DFT results

Formula & Space group & Case & Theory & Volume [Å³ per atom] & lab value \\
\hline
B1 InN & - & - & LDA & 12.4 & InN (P63mc): volume = 15.39 Å³/atom (diffraction) \\
ordered Rb$_3$Au$_2$Br$_{0.5}$Cl$_{0.5}$ & I4/mmm & - & HSE06 & 36.0 & - \\
Ga1 Ge1 Sb1 & R-3m & - & HSE06 & 27.0 & - \\
Ca1 P1 Pd1 & P6$_3$/mmc & - & r²SCAN & 19.9 & - \\
Hf1 Ir7 & Fm-3m & - & MACE-MPA-0 (machine-learned potential) & 15.0 & - \\
Be1 Mg3 Te4 & P-43m & - & MACE-MPA-0 (machine-learned potential) & 31.0 & - \\
Ge1 In1 Sb2 & R-3m & - & HISS & 25.6 & - \\
Hf3 Mg3 Ni1 Pd5 & Cmm2 & at p = 16 GPa & PET-MAD-S 1.6 (machine-learned potential) & 15.1 & - \\
Ge1 Re1 Rh1 Ru1 & F-43m & - & HSE12 & 14.0 & - \\
Ag1 W3 & Pm-3m & - & SevenNet-l3i5 (machine-learned potential) & 16.5 & - \\
Sr3ZnAl3Si2 & P-62m & - & PBEsol+D3(BJ) & 21.6 & - \\
Al1 V2 Zn5 & C222 & - & GGA-PBEsol & 14.2 & - \\
In1 Pd5 Se1 & P4/mmm & - & PET-MAD-S 1.6 (machine-learned potential) & 16.6 & - \\
C1 Ti6 & Cmmm & - & MACE-MPA-0 (machine-learned potential) & 15.4 & - \\
Cu1 Pt2 W1 & Pmmm & - & r²SCAN & 14.4 & - \\
Pb1 Se4 Sr4 Te1 & I4/m & - & r²SCAN & 31.9 & - \\
Pt1 Si1 Zn1 & F-43m & - & SG4 & 16.1 & - \\
Cu4 Gd1 In1 & F-43m & - & GGA-PBEsol & 15.3 & - \\
In1 O1 & I4/mmm & +1% biaxial strain parallel to (001) & GGA-PBEsol & 18.4 & - \\
Au1 Lu1 O1 S1 & Cmme & - & LDA & 16.1 & - \\
ordered HgSe$_{0.125}$Te$_{0.875}$ & P3m1 & - & PET-OMat-S (machine-learned potential) & 36.2 & - \\
Co3 Fe1 & R-3m & - & r²SCAN & 11.1 & - \\
As1 Ca2 P1 Zn1 & Cmc2$_1$ & - & GGA-PBEsol & 22.2 & - \\
Au1 Ta1 & P4/nmm & uniaxially strained by +1.2% along [100] & EAM (force field) & 17.7 & - \\